| Formula | Symmetry | Case | Theory | Remark | Result | experimental value |
|---|---|---|---|---|---|---|
| HfZr2Ti3N6 (hafnium zirconium titanium nitride) | P1, No. 1 | neutral v_Zr (site 2 of 2), relative to the pure elements, supercell of 36 atoms | r2SCAN+SOC | doubtful: it includes the strain energy of another functional's geometry | formation energy 2.33 eV | - |
| Bi2FeRuO6 (bismuth iron ruthenium oxide) | R3, No. 146 | - | PET-OMat-S (machine-learned potential) | - | GH 33.11 GPa; Young's modulus E in the Hill approximation 89.77 GPa; highest Γ-point phonon frequency of the simulation cell 607.6 cm⁻¹; Poisson's ratio (Voigt–Reuss–Hill average) 0.355; polycrystalline longitudinal elastic wave velocity vl 4.189 km/s; transverse sound velocity vt of the polycrystalline aggregate 1.984 km/s | - |
| In2AsBr3 | P4/mmm | - | rSCAN | - | DOS near EF (about ±0.4 eV) 0.445 states/eV per atom | - |
| Tl3AlGa2Se5Te | Cm, No. 8 | - | r2SCAN+D3(BJ) | - | avg. distance from Ga to its 4 NNs 2.530 Å; avg. distance from Al to its 4 NNs 2.480 Å | - |
| MgNiF4 (magnesium nickel fluoride) | Cmmm, No. 65 | - | DFT (PBE) | - | a-axis lattice constant 6.631 Å; cell length b 6.680 Å; unit-cell parameter c 3.109 Å; density 3.834 g/cm^3; average nearest-neighbor distance 2.021 Å; shortest interatomic contact 2.019 Å | - |
| HfZrNbN3 | Imm2 | (010) surface, 8.9 Å film | DFT (LDA) | - | DOS near EF (about ±0.2 eV) 0.398 states/eV per atom | - |
| Sn2STe | R-3m | (11-20) surface, 6.4 Å film | SCAN | - | WF 4.38 eV | - |
| 4H-PbI2 | P63mc | sheet, 3 layers | RPBE+D3 | - | computed VBM–CBM gap 2.45 eV | PbI2 (P63mc): optical gap 2.58 eV (nanostructure, 3 layers, 3 nm, 4 K, exciton photoluminescence peak wavelength) |